Computed values

SrPdMnSiGe [C2, monoclinic] | HSE06 | net magnetic moment: 0.81 μB per atom
MnPd2PtO6 [Cmmm, orthorhombic] | r2SCAN | net magnetic moment: 0.47 μB per atom
La2Cr4Si3GeC2 [I4mm, tetragonal] | rev-vdW-DF2 | net magnetic moment: 0.32 μB per atom
MoCoPt2 [Cmcm] | LDA | net magnetic moment: 0.19 μB per atom
AgMnInTe3 [P1] | WC | net magnetic moment: 0.00 μB per atom
MgVO3 [Cmcm, orthorhombic], -3% axial strain along [001] at fixed cross-section | HISS | net magnetic moment: 0.20 μB per atom
FePd (iron palladium) [I41/amd, tetragonal] | r2SCAN | net magnetic moment: 1.76 μB per atom [experiment: FePd (alloy, Fm-3m): saturation moment per atom 1.685 μB (magnetic induction)]
Mn3Pd2PtNi6 [C2/m, monoclinic] | HSE06 (remark: doubtful: the cell isn't fully relaxed) | net magnetic moment: 1.53 μB per atom
Co3AsTe4 [I-42m, tetragonal] | r2SCAN (remark: doubtful: the run may have ended in a false, metastable or unconverged electronic or spin state) | net magnetic moment: 0.96 μB per atom
RuTiAl [I4mm, tetragonal], [110], [001] shear strain component = +2.25% | HSE12 | net magnetic moment: 0.33 μB per atom
Fe8B3C [P422, tetragonal] | HSE06 | net magnetic moment: 1.84 μB per atom
fct iron platinum | r2SCAN | net magnetic moment: 1.77 μB per atom [experiment: net moment 1.7 μB/atom]